Calculated properties

TaW6 [I4/mmm], -0.75% biaxial strain in the (001) plane by PBE => unit-cell edge length a 3.174 Å, c-axis length 22.59 Å, D_calc 18.73 g/cm^3, average nearest-neighbor distance 2.750 Å, shortest W nearest-neighbour distance 2.741 Å, maximum distance from W to its first-shell neighbors 2.797 Å
beta-LiAl, -1% (111) biaxial strain by r2SCAN => computed band gap 0.00 eV; vs lab value: unstrained LiAl (NaTl type, Fd-3m): band gap = 0 eV (metallic, no gap)
YSn₃ [Fm3̄m], 3 GPa by PBEsol => frequency of the lowest Γ-point optical mode (negative values denote imaginary frequencies) 84.94 1/cm
NaLaTa₂O₇ [P4/mmm] by SevenNet-l3i5 (machine-learned potential) (remark: without LO-TO splitting) => highest Γ-point phonon frequency 876 1/cm
Na₃BrI₂ [P4/mmm] by LDA => volume 28.3 Å³/atom
In₂Te₅ [I4/m] by PBEsol => frequency of the lowest Γ-point optical mode (negative values denote imaginary frequencies) 39.26 1/cm
fluorite-type SiO₂ by r2SCAN => volume 7.8 Å³/atom; vs lab value: SiO2 (P3221): volume = 12.55 Å³/atom (diffraction)
IrPt [Pm3̄m] by PBE => DOS near EF (about ±0.2 eV) 1.574 states/eV per atom
AlNbO₄ [P4̄m2], 2 GPa by optB88-vdW => volume 9.9 Å³/atom
TiMoN2 [P-6] by PET-OMat-S (machine-learned potential) => heat of formation -0.93 eV/atom
Na₄HgAs₂ [R3̄m], in the Na₄HgP₂ lattice by PBEsol => frequency of the lowest Γ-point optical mode (negative values denote imaginary frequencies) 18.63 1/cm
TaSbO₅ [Pm] by LDA (remark: doubtful) => average nearest-neighbor distance 1.913 Å, unit cell dimension b 3.813 Å, c-axis length 6.692 Å, mean bond length between the Sb site and its 6 nearest neighbours 1.968 Å
AlB₇N₈ [Cm], 2 GPa by PBE+D3(BJ) => maximum distance from N to its first-shell neighbors 1.528 Å, (V − V0)/V0 -6.693 %
LiMnO2 [Pmmn], +1% biaxial strain in the (010) plane by r2SCAN => volume 9.2 Å³/atom; vs lab value: unstrained LiMnO2 (Pmmn): volume = 9.24 Å³/atom (diffraction)
Mg₃ZnF₈ [Immm] by SevenNet-l3i5 (machine-learned potential) => heat of formation -3.27 eV/atom
HfNbTi₂O₈ [Cm] by PBEsol => volume 12.9 Å³/atom
SnSiGe₂O₈ [C2/c] by RPBE (remark: doubtful: it includes the strain energy of another functional's geometry) => energy relative to the P1̄ ordering 0.058 meV per atom
Hf₂Ta₅C₇ [I4/mmm], ε_[110] = +1%, uniaxial by SevenNet-0 (machine-learned potential) => strain energy 1.856 meV per atom, uniaxial stress (+ tensile, − compressive) 5.114 GPa
Hf₃Co₃Ge₂Si [P6̄2m] by PET-OMat-S (machine-learned potential) => heat of formation -0.69 eV/atom
NiBrI [R3m], +1% (0001) biaxial strain by LDA => net magnetization 0.00 μB per atom
Fe₆AlBiN₂ [Fm3̄m] by PET-OMat-S (machine-learned potential) => bulk modulus B0 89 GPa
Zr₅C₂N₃ [C2/m], ε_[100] = +1.5%, uniaxial by r2SCAN => volume 12.6 Å³/atom
WMoO₆ [P2₁] by PBEsol => shortest W nearest-neighbour distance 1.769 Å, maximum distance from W to its first-shell neighbors 2.138 Å
ZrSiC₂ [R3m], ε_[0001] = +0.75%, uniaxial by LDA => strain energy 0.735 meV per atom, uniaxial stress (+ tensile, − compressive) 2.466 GPa